Computed values

[r²SCAN] LaTiSbO6 in C2: ΔEf = -2.84 eV per atom
[GGA-PBE] BeB3 in P-43m, no spin: ΔEf = 0.20 eV per atom
[r²SCAN] LiMnO2 in C2: ΔEf = -2.15 eV per atom; vs experimental value: LiMnO2 (Pmmn): formation enthalpy -839.4 kJ/mol, or -2.175 eV/atom (powder, 300 K)
[r²SCAN] ordered Na0.5Li0.5ErTe2 in R-3m: ΔEf = -1.54 eV per atom
[r²SCAN0] CaSiF6 in R-3: ΔEf = -3.89 eV per atom; vs experimental value: CaSiF6 (tetragonal): formation enthalpy -2824 kJ/mol, or -3.659 eV/atom (298.15 K)
[r²SCAN+rVV10] La2Nd3Ta5O20 in Cmc21: ΔEf = -3.53 eV per atom
[r²SCAN+rVV10] BaGe2S5 in P31m: ΔEf = -0.97 eV per atom
[r²SCAN+rVV10] Li2SiTeO6 in P-31c: ΔEf = -2.06 eV per atom